DFT results

PBEsol gives Au3Cu4 in Imm2 (ε_biax = +1% in the (001) plane) an electronic DOS in a window of about ±0.2 eV centered on the Fermi energy of 0.279 states/eV per atom and an E_strained − E_unstrained of 0.998 meV/atom. PBE gives SnGe3Si2N8 in Pm (+0.75% [100] uniaxial strain) a cell parameter a of 8.073 Å, a b of 3.100 Å, a lattice parameter c of 8.132 Å, a density ρ of 4.739 g cm⁻³, a mean nearest-neighbor separation of 1.813 Å and a shortest N–neighbor distance in the first coordination shell of 1.754 Å. r²SCAN predicts that In3NAs2 in P3m1 has a volume of 23.9 Å³ per atom. LDA gives Al3PAs2 in P3m1 (remark: without LO-TO splitting) a top zone-centre optical mode of 433 1/cm. PBE gives α-CaAlF5 in C2/c (+4.5% shear strain between [001] and [010]) (remark: doubtful) a hole eff. mass (directional harmonic avg.) of 5.234 m_e. r²SCAN gives MnCoNi2 in F-43m (remark: doubtful: it includes the strain energy of another functional's geometry) an E_form of -0.05 eV atom⁻¹. SevenNet-l3i5 (machine-learned potential) gives Ta2VSi6 in C222 (ε_biax = -3% in the (001) plane) an E_strained − E_unstrained of 22.00 meV/atom and an avg. in-plane stress (+ = tension) of -8.653 GPa. Experimentally, unstrained MoS2 (P63/mmc) has a highest zone-centre phonon of 470 cm⁻¹ (300 K, infrared reflectivity). PET-OMat-S+D3(BJ) (machine-learned potential) predicts that 3R-MoS2 in R3m (+2.4% uniaxial strain along [11-20]) (remark: without LO-TO splitting) has a top zone-centre optical mode of 449 1/cm. AM05 predicts that YLi2B2C in I4/mmm has a volume of 12.6 Å³ per atom. SevenNet-0 (machine-learned potential) gives Al3As2Sb in Cm a Debye characteristic temperature from elastic data of 291.0 K. PET-OMAD-S (machine-learned potential) predicts that RhHgPb4 in I422 (-0.75% [100] uniaxial strain) has an E_strained − E_unstrained of 0.218 meV/atom and a uniaxial tensile stress (negative in compression) of -0.372 GPa. PET-MAD-S 1.6 (machine-learned potential) gives InGaPSb in Pmm2 (ε_biax = +0.8% in the (010) plane) a frequency of the lowest Γ-point optical mode (negative values denote imaginary frequencies) of 65.48 1/cm. r²SCAN gives Pb2HfZrO6 in P4mm (+1.6% biaxial strain in (110), no Poisson relaxation) a mean nearest-neighbor separation of 2.138 Å, a shortest Hf–neighbor distance in the first coordination shell of 1.974 Å and a longest Hf–neighbour distance in the first coordination sphere of 2.320 Å. r²SCAN gives HfZrGe2O8 in P2 an E_form of -2.75 eV atom⁻¹. Experimentally, unstrained Sb2S3 (Pnma) has a volume of 24.22 Å³/atom (128 K, diffraction). vdW-DF-C09 gives Sb2S3 in C2/m (ε_biax = -1.5% in the (001) plane) a volume of 22.8 Å³ per atom. TPSS predicts that PdB in Pnma has an electronic DOS in a window of about ±0.2 eV centered on the Fermi energy of 0.354 states/eV per atom.